Calculated properties

LiTiIrSn (space group F-43m) | hybrid DFT (HSE06) | elastic constant C44 106.2 GPa | Poisson's ratio νH in the Hill approximation 0.289 | polycrystalline longitudinal sound velocity 5.234 km s⁻¹ | shear sound speed (polycrystalline) 2.852 km s⁻¹ | Debye temperature from elastic wave velocities 381.9 K
CoNi3 (space group No. 129) | EAM (force field) | elastic constant C44 118.0 GPa | Poisson's ratio νH in the Hill approximation 0.307 | polycrystalline longitudinal sound velocity 5.668 km s⁻¹ | shear sound speed (polycrystalline) 2.993 km s⁻¹ | Debye temperature from elastic wave velocities 448.4 K
Al3Se2S (space group No. 156), cell parameters taken from Ga3Se2S | PET-OMat-S+D3(BJ) (machine-learned potential) | elastic constant C44 12.87 GPa | Poisson's ratio νH in the Hill approximation 0.227
IrCoPb2 (space group No. 123) | MACE-MPA-0 (machine-learned potential) | elastic constant C44 4.18 GPa | Poisson's ratio νH in the Hill approximation 0.465 | polycrystalline longitudinal sound velocity 2.709 km s⁻¹ | shear sound speed (polycrystalline) 0.689 km s⁻¹ | Debye temperature from elastic wave velocities 87.90 K
CdCl2-type CoCl2 (space group R-3m) | optB88-vdW | elastic constant C44 7.38 GPa | highest spin moment of any atom 2.506 μ_B | Poisson's ratio νH in the Hill approximation 0.314; vs experiment: ordered moment 3 μB (for Co, neutron diffraction)
TiAl3-type Pd3In | PET-OMat-S (machine-learned potential) | elastic constant C44 73.20 GPa | Poisson's ratio νH in the Hill approximation 0.357 | polycrystalline longitudinal sound velocity 4.269 km s⁻¹ | shear sound speed (polycrystalline) 2.014 km s⁻¹ | Debye temperature from elastic wave velocities 265.4 K
Ge2SnS3 (space group No. 164) | DFT (PBEsol) | elastic constant C44 66.06 GPa | Poisson's ratio νH in the Hill approximation 0.234 | polycrystalline longitudinal sound velocity 5.100 km s⁻¹ | shear sound speed (polycrystalline) 3.004 km s⁻¹ | Debye temperature from elastic wave velocities 362.1 K
Cd4SnTe5 (space group No. 139) | MACE-MPA-0 (machine-learned potential) | elastic constant C44 16.27 GPa | Poisson's ratio νH in the Hill approximation 0.301 | polycrystalline longitudinal sound velocity 3.154 km s⁻¹ | shear sound speed (polycrystalline) 1.681 km s⁻¹ | Debye temperature from elastic wave velocities 180.7 K
ScZr3Co8 (space group No. 160) | MACE-MPA-0 (machine-learned potential) | elastic constant C44 41.70 GPa | Poisson's ratio νH in the Hill approximation 0.369 | polycrystalline longitudinal sound velocity 5.280 km s⁻¹ | shear sound speed (polycrystalline) 2.404 km s⁻¹ | Debye temperature from elastic wave velocities 336.1 K
MgCd3SeTe3 (space group No. 156) | PET-OMat-S (machine-learned potential) | elastic constant C44 11.39 GPa | Poisson's ratio νH in the Hill approximation 0.339 | polycrystalline longitudinal sound velocity 3.278 km s⁻¹ | shear sound speed (polycrystalline) 1.617 km s⁻¹ | Debye temperature from elastic wave velocities 166.5 K
HgGaSbTe (space group No. 160) | SevenNet-l3i5 (machine-learned potential) | elastic constant C44 11.31 GPa | Poisson's ratio νH in the Hill approximation 0.315 | polycrystalline longitudinal sound velocity 2.748 km s⁻¹ | shear sound speed (polycrystalline) 1.428 km s⁻¹ | Debye temperature from elastic wave velocities 148.1 K
ScPd5In2 (space group No. 139) | PET-OMat-S (machine-learned potential) | elastic constant C44 68.71 GPa | Poisson's ratio νH in the Hill approximation 0.340 | polycrystalline longitudinal sound velocity 4.365 km s⁻¹ | shear sound speed (polycrystalline) 2.148 km s⁻¹ | Debye temperature from elastic wave velocities 278.9 K